{"compound": "double perovskite La2MgZrO6", "method": "r2SCAN+rVV10", "volume [Å³ per atom]": 13.1}
{"compound": "Ti6Ni7", "space_group": "I4/mmm", "method": "r²SCAN", "volume [Å³ per atom]": 13.1}
{"compound": "triclinic Sr2Bi3Nb3O14", "space_group": "P-1, No. 2", "method": "r²SCAN", "volume [Å³ per atom]": 15.6}
{"compound": "hexagonal LuGaO3", "space_group": "P6_3cm, No. 185", "method": "r2SCANh", "volume [Å³ per atom]": 11.7}
{"compound": "monoclinic Mg7Pd2Ga2", "space_group": "C2/m, No. 12", "method": "r²SCAN", "volume [Å³ per atom]": 18.1}
{"compound": "monoclinic SnAsN3", "space_group": "P2_1, No. 4", "method": "HSE", "volume [Å³ per atom]": 15.2}
{"compound": "hexagonal ScPtSn", "space_group": "P-62c, No. 190", "measured": "volume = 19.13 Å³/atom (diffraction)", "method": "GGA-PBEsol", "volume [Å³ per atom]": 19.0}
{"compound": "PmSe", "space_group": "Fm-3m", "method": "r2SCAN+rVV10", "volume [Å³ per atom]": 25.6}
{"compound": "tetragonal Zr2Ir2In", "space_group": "P4/mbm, No. 127", "method": "r²SCAN", "volume [Å³ per atom]": 19.0}
{"compound": "tetragonal Fe4RhSn", "space_group": "P4/mmm, No. 123", "method": "r²SCAN", "volume [Å³ per atom]": 13.5}
{"compound": "hexagonal Sr3AsP2", "space_group": "P-62m, No. 189", "method": "HSE", "volume [Å³ per atom]": 29.3}
{"compound": "monazite-type yttrium phosphate", "measured": "YPO4 (I41/amd): volume = 11.90 Å³/atom (diffraction)", "method": "r2SCAN+rVV10", "volume [Å³ per atom]": 11.2}